Computed values

Crystal & Symmetry & System & expt. & Method & Remark & Atomic volume [Å3/atom] \\
\hline
dizirconium silicide (Zr$_2$Si) & P$\bar{6}$2m, #189 & - & Zr2Si (I4/mcm): volume 19.29 Å³/atom (diffraction) & DFT-r2SCAN & - & 19.8 \\
MnRhNi$_6$ & Fmmm, #69 & - & - & MACE-MPA-0 (machine-learned potential) & - & 11.7 \\
MnCoF$_6$ & R$\bar{3}$, #148 & - & - & CHGNet 0.3.0 (machine-learned potential) & - & 12.6 \\
BaGd$_2$NiO$_5$ & Immm, #71 & - & volume 14.07 Å³/atom (diffraction) & DFT-PBEsol & - & 13.6 \\
AgAlSeSO8 & Cm & - & - & DFT-PBEsol & - & 12.8 \\
PbI2 & Pnma & - & PbI2 (R-3m): volume 41.84 Å³/atom (diffraction) & DFT-HSE06 & - & 47.2 \\
YPt$_3$Ge & P4mm, #99 & - & - & DFT-PBEsol & - & 18.3 \\
VAu$_5$Ag$_2$ & I4/mmm, #139 & - & - & DFT-r2SCAN & - & 17.2 \\
FeCoNi$_2$ & Pmm2, #25 & - & - & DFT-PBEsol & - & 10.6 \\
Pt$_2$NiAl$_3$ & R3m, #160 & - & - & r²SCAN+rVV10 & - & 16.3 \\
Ta$_2$Co & I4/mcm, #140 & -1.5% uniaxial strain along [110] & unstrained Ta2Co (I4/mcm): volume 15.49 Å³/atom (diffraction) & PET-OMAD-S (machine-learned potential) & - & 15.0 \\
CaAgBi & P6$_3$mc, #186 & - & - & r²SCAN+SOC & - & 26.6 \\
BaSrPbF$_6$ & Imm2, #44 & -1% uniaxial strain along [100] & - & DFT-HSE06 & - & 17.8 \\
Mn$_2$Pt$_3$Zn & P$\bar{3}$m1, #164 & - & - & DFT-r2SCAN & not the ground state & 14.7 \\
RhN2 & Pnnm & -0.8% uniaxial strain along [010] & - & DFT-r2SCAN & - & 9.1 \\
TlCuSe & P63/mmc & - & - & r²SCANh & - & 23.8 \\